Simulation summary

| formula | space group | system | method | result | experiment |
|---|---|---|---|---|---|
| ε-InAu3 | - | - | LDA | lattice parameter along the a axis 4.677 angstrom; lattice parameter b 5.871 angstrom; c-axis length 5.114 angstrom; calculated density 16.69 g/cm^3; mean nearest-neighbour distance 2.884 angstrom; minimum nearest-neighbour distance 2.881 angstrom | a = 4.746, b = 5.864, c = 5.168 Å (diffraction, on the paper's own axes) |
| TiSi4C5 | R3m | P substituting for C (site 2 of 5), 1 in 20 | GGA-PBE | lattice parameter along the a axis 3.166 angstrom; c-axis length 39.30 angstrom; mean dopant–neighbour distance over the 4 closest atoms 2.179 angstrom; relative variation of the volume per atom 3.074 % | - |
| manganese thiogallate | - | Fe at the Mn position in a sheet, 1 in 4 | GGA-PBE | lattice parameter along the a axis 3.713 angstrom; thickness excluding van der Waals radii 9.185 angstrom; mean dopant–neighbour distance over the 4 closest atoms 2.286 angstrom; change in the in-plane area per atom -1.031 % | - |
| chalcopyrite ZnSnP2 | I-42d | Sb substituting for Sn, 1 in 8 | r²SCAN | lattice parameter along the a axis 5.665 angstrom; c-axis length 11.33 angstrom; mean dopant–neighbour distance over the 4 closest atoms 2.609 angstrom; relative variation of the volume per atom 0.685 % | - |
| Al2Ga4N3P3 | P3m1, trigonal | - | GGA-PBEsol | lattice parameter along the a axis 3.500 angstrom; c-axis length 17.35 angstrom | - |
| GeBi2Se4 | R3m | Li substituting for Ge, 1 in 4 | r2SCAN+rVV10 | lattice parameter along the a axis 4.073 angstrom; c-axis length 39.77 angstrom; mean dopant–neighbour distance over the 3 closest atoms 2.585 angstrom; relative variation of the volume per atom -0.319 % | - |
| B2 CoAl | Pm-3m | Ir substituting for Co, 1 in 16 | GGA-PBE | lattice parameter along the a axis 2.865 angstrom; mean dopant–neighbour distance over the 8 closest atoms 2.530 angstrom; relative variation of the volume per atom 1.418 % | - |
| Al2NiCo | P4/mmm, tetragonal | Zn at the Ni position, 1 in 8 | GGA-PBE | lattice parameter along the a axis 4.080 angstrom; c-axis length 2.896 angstrom; mean dopant–neighbour distance over the 8 closest atoms 2.563 angstrom; relative variation of the volume per atom 1.189 % | - |
| Si6C5Ge | P1 | N substituting for C (site 3 of 5), 1 in 10 | GGA-PBE | lattice parameter along the a axis 3.155 angstrom; lattice parameter b 5.656 angstrom; c-axis length 8.590 angstrom; mean dopant–neighbour distance over the 4 closest atoms 1.992 angstrom; relative variation of the volume per atom -0.503 % | - |
| ZnCd4Te5 | Imm2, orthorhombic | - | GGA-PBE | lattice parameter along the a axis 4.611 angstrom; lattice parameter b 23.10 angstrom; c-axis length 6.533 angstrom; calculated density 5.503 g/cm^3; mean nearest-neighbour distance 2.790 angstrom; minimum nearest-neighbour distance 2.683 angstrom | - |
| SrCuZnGe2 | I-4m2 | - | GGA-PBEsol | lattice parameter along the a axis 4.216 angstrom; c-axis length 10.47 angstrom; calculated density 6.458 g/cm^3; mean nearest-neighbour distance 2.651 angstrom; minimum nearest-neighbour distance 2.505 angstrom | - |
| Au2O3 | Fdd2 | - | GGA-PBEsol | lattice parameter along the a axis 10.47 angstrom; lattice parameter b 12.83 angstrom; c-axis length 3.921 angstrom; calculated density 11.14 g/cm^3; mean nearest-neighbour distance 1.982 angstrom; minimum nearest-neighbour distance 1.962 angstrom | a = 10.52, b = 12.827, c = 3.838 Å (diffraction, on the paper's own axes), density = 10.61 g/cm³ |